[DFT-r2SCAN] MnBeB in Cmcm: shear modulus G = 185 GPa, Young's modulus = 437 GPa
[DFT-r2SCAN] CaMgGe in Pnma: shear modulus G = 43 GPa, Young's modulus = 101 GPa
[r²SCAN+U] double perovskite La2MgMnO6: shear modulus G = 90 GPa, Young's modulus = 227 GPa
[r²SCAN+rVV10] Ba3Tb2O5I2 in I4/mmm: shear modulus G = 30 GPa, Young's modulus = 75 GPa
[DFT-PBE] HfPtSi in Pnma: shear modulus G = 100.5 GPa, Young's modulus = 257 GPa
[DFT-r2SCAN] EuAl2Ge2 in P-3m1: shear modulus G = 43.7 GPa, Young's modulus = 107 GPa
[DFT-r2SCAN] Au4In in P21/m: shear modulus G = 20 GPa, Young's modulus = 58 GPa
[DFT-r2SCAN] CrB2 in R-3m, no spin: shear modulus G = 255 GPa, Young's modulus = 596 GPa; vs expt.: CrB2 (P6/mmm): shear modulus = 175 GPa (single crystal, 300 K, rectangular parallelepiped resonance), Young's modulus = 540 GPa
[r²SCAN+rVV10] RbNbO3 in I-43m: shear modulus G = 45 GPa, Young's modulus = 118 GPa
[r²SCAN+rVV10] K4OBr2 in I4/mmm: shear modulus G = 10 GPa, Young's modulus = 25 GPa
[DFT-PBE] Ru2OsIr3Zn2 in P-6m2: shear modulus G = 132 GPa, Young's modulus = 339 GPa
[DFT-r2SCAN] ZrGeTe in P4/nmm: shear modulus G = 34 GPa, Young's modulus = 79 GPa
[DFT-r2SCAN] ScAuGe in P-6m2: shear modulus G = 58 GPa, Young's modulus = 148 GPa
[r²SCAN+rVV10] In4Sb3P in Pmm2: shear modulus G = 24 GPa, Young's modulus = 63 GPa
[DFT-r2SCAN] TiVS2 in P-3m1: shear modulus G = 80 GPa, Young's modulus = 185 GPa
[DFT-r2SCAN] V4IrGaC2 in P-6m2: shear modulus G = 155 GPa, Young's modulus = 381 GPa